1. Ag<sub>5</sub>Ge<sub>2</sub>O<sub>6</sub> (space group P-31m), neutral Ge on the Ag site (GeAg) (10-fold site), cell size N<sub>atoms</sub> = 39: SG4 density of states N(E) averaged over approximately E<sub>F</sub> ± 0.4 eV 0.178 states/eV per atom
2. SnGeSiO<sub>6</sub>(11-20) surface (space group P312), film 9.6 angstroms in thickness: HSE average nearest-neighbor distance 1.796 Å, geometric slab thickness excluding atomic radii 8.935 Å, shortest interatomic distance d<sub>min</sub> 1.663 Å
3. Ni3Pd3AgBi (space group Amm2): r²SCAN+rVV10 density of states N(E) averaged over approximately E<sub>F</sub> ± 0.4 eV 0.821 states/eV per atom, spin polarization around the Fermi energy -50.34 %, largest on-site spin moment 0.508 μB, mixing enthalpy with respect to P4/mmm Pd<sub>6</sub>AgBi and P4/mmm Ni<sub>6</sub>AgBi 41.54 meV atom⁻¹
4. Cu2O (space group Pn-3m), Rh substituting for Cu, 1 in 16: r²SCAN+SOC ΔE<sub>sub</sub> 1.14 eV
5. Al3AsSb2 (space group P63mc), (10-10) surface, 7.3 Å film: HSEsol (remark: doubtful: it includes the strain energy of another functional's geometry) surface energy 0.60 J/m2
6. Ir3SeSTe4 (space group Cm): HSE theoretical bandgap 0.00 eV
7. Ti2PdCu2Zn2 (space group R-3m): PBEsol+DMFT maximum dynamically screened moment of a d shell in the paramagnetic state 0.429 μB, maximum equal-time d-shell moment 1.754 μB, m*/m<sub>band</sub> 1.454
8. In<sub>3</sub>AlN<sub>3</sub>P (space group P3m1), Sn incorporated on the In sublattice (SnIn) (next to 4 N), 1/12 substitution: PET-OMat-S (machine-learned potential) ΔE<sub>sub</sub> 0.68 eV
9. Ca<sub>2</sub>SnS<sub>3</sub>O (space group Pmc2<sub>1</sub>): HSE (remark: doubtful: the cell and its end members may not have kept one structure) mixing enthalpy with respect to Pbam Ca<sub>2</sub>SnO<sub>4</sub> and Pbam Ca<sub>2</sub>SnS<sub>4</sub> 185.4 meV atom⁻¹
10. TaRh (space group P4/nmm), Hf incorporated on the Ta sublattice (HfTa), 1/16 substitution: GGA-PBEsol density of states N(E) averaged over approximately E<sub>F</sub> ± 0.4 eV 0.856 states/eV per atom
11. GaAlNAs (space group Cm): HSE density of states N(E) averaged over approximately E<sub>F</sub> ± 0.4 eV 0.037 states/eV per atom
12. palmierite-type Ba<sub>3</sub>Nb<sub>2</sub>O<sub>8</sub> (space group R-3m), Ce incorporated on the Nb sublattice (CeNb), 1/4 substitution: HSE total magnetic moment per cell 1 μB, largest on-site spin moment 0.262 μB
13. scheelite-type ScVO<sub>4</sub>(001) surface, film 5.3 angstroms in thickness: LDA electron affinity 5.18 eV
14. In3Al2AsSb4 (space group C2), neutral In-on-Sb antisite (next to 1 Al and 3 In), 30-atom cell: r²SCAN mean radial shift ⟨Δr⟩ of the defect's first neighbours (negative if inward) -0.022 Å, maximum host-atom displacement Δr<sub>max</sub> 0.261 Å
15. NaLiN6 (space group P2/m): LDA (remark: doubtful: it includes the strain energy of another functional's geometry) mixing enthalpy with respect to C2/m LiN<sub>3</sub> and C2/m NaN<sub>3</sub> 13.27 meV atom⁻¹
16. MgSc<sub>5</sub>Zn<sub>4</sub> (space group P4/mmm): HSE theoretical bandgap 0.00 eV
17. Bi<sub>2</sub>Fe<sub>4</sub>O<sub>9</sub> (space group Pmc2<sub>1</sub>): r²SCAN+rVV10 total magnetic moment per cell 40 μB, largest on-site spin moment 4.079 μB [experiment: Bi2Fe4O9 (Pbam): ordered moment 3.73 μB (single crystal, for Fe, 15 K, single-crystal neutron diffraction)]
18. Sb<sub>8</sub>Te<sub>3</sub> (space group C2/m), neutral Sb vacancy (VSb) (site 2 of 4), cell size N<sub>atoms</sub> = 33: rev-vdW-DF2 density of states N(E) averaged over approximately E<sub>F</sub> ± 0.4 eV 0.301 states/eV per atom
19. ZrTiSnS6 (space group P3m1), Sc substituting for Ti, 1 in 4: r²SCAN+rVV10 largest on-site spin moment 0.101 μB
20. NbMo<sub>4</sub>(010) surface (space group Fmmm), film 4.5 angstroms in thickness: r²SCAN surface energy 2.77 J/m2
21. MgCu<sub>2</sub>P<sub>2</sub>O<sub>8</sub> (space group P1), Ge incorporated on the P sublattice (GeP) (site 2 of 2), 1/8 substitution: GGA-PBEsol total magnetic moment per cell 1 μB, largest on-site spin moment 0.616 μB
22. LiOsCl<sub>6</sub> (space group C2/m), neutral Cl on the Li site (ClLi), 32-atom supercell, referenced to the pure elements: HSE (remark: doubtful: it includes the strain energy of another functional's geometry) defect formation energy 5.13 eV
23. HfPt<sub>4</sub>Se<sub>10</sub> (space group P-3m1), neutral Se vacancy (VSe) (site 1 of 5), 45-atom supercell, referenced to the pure elements: r²SCAN+D3(BJ) defect formation energy 2.17 eV
24. NbTi<sub>2</sub>C<sub>3</sub>(10-10) surface (space group P-3m1), film 10.7 angstroms in thickness: GGA-PBEsol surface energy 3.97 J/m2